Crystal	Space group	Case	Method	Remark	Result	measured
trigonal ordered MgS₀.₅Te₀.₅	P3m1	ε_biax = +1.5% in the (0001) plane	PBEsol on HSE06 bands with spin–orbit coupling	-	μn (directional avg., T = 300 K) 192.1 cm²/Vs; mean electron mobility in the plane of strain at 300 K 190.0 cm²/Vs; electron mobility perpendicular to the strained plane at 300 K 196.2 cm²/Vs; Tr(μh)/3 at T = 300 K 29.29 cm²/Vs; average μh in the strain plane at 300 K 43.11 cm²/Vs	-
tetragonal Pd₃PtGeSi₃	P4mm	-	r²SCAN	-	mass density 9.447 g/cm³; average nearest-neighbor distance 2.602 Å; unit-cell parameter a 2.985 Å; c 13.24 Å; average distance from the Pd site to its 14 nearest neighbors 2.885 Å	-
cubic Si₃N₄	-	-	HSE06	-	calculated E_gap 4.77 eV	band gap 4.8 eV (cubic spinel, powder, soft X-ray absorption and emission spectroscopy)
rhombohedral LaMnCo₂	R-3m	-	GGA-PBEsol	-	K0 98 GPa	-
tetragonal ordered CdS₀.₅Se₀.₅	I4₁/amd	ε_biax = +1.5% in the (001) plane	HSE06	-	calculated E_gap 0.57 eV	-
Rb2CdF4	I4/mmm	+1.6% biaxial strain in the (001) plane	r²SCAN	-	V/N 19.7 Å^3/atom	-
cubic HfNbAl₄	F-43m	-	r²SCAN	-	electron-phonon resistivity at 300 K 19.1 uOhm cm	-
Bi3SbS4Te2	Cm	-	r2SCAN0	doubtful: it includes the strain energy of another functional's geometry	mixing energy relative to Bi₂S₂Te and Sb₂S₂Te in the R3m structure -8.865 meV per atom	-
ZnSe	P3m1	on the lattice of ZnS	r²SCAN	-	lowest zone-centre optic mode frequency (negative when imaginary) 19.28 1/cm	-
Ba2SrAs2	P-3m1	-0.75% biaxial strain in the (0001) plane	LDA	-	elastic strain energy 0.903 meV per atom; mean in-plane stress σ∥ (positive = tensile) -0.538 GPa	-
monoclinic Pb₆S₅Te	C2/m	-	rev-vdW-DF2	-	V/N 29.0 Å^3/atom	-
rhombohedral Mg₆ZnO₇	R-3m	-	GGA-PBEsol	-	K0 164 GPa	-